- CoRh, (100)-oriented film, ~8 Å slab cut parallel to {0001} of the hexagonal parent structure, with Ru occupying the outermost Co sites: AM05 calculated bandgap energy 0.00 eV
- 2H-molybdenum ditelluride (space group #194), 2D sheet, 1 monolayer: HSE06@PBE calculated bandgap energy 1.64 eV; vs measured: MoTe2 (P63/mmc): optical gap 1.07 eV (film, 2 layers, room-temperature photoluminescence)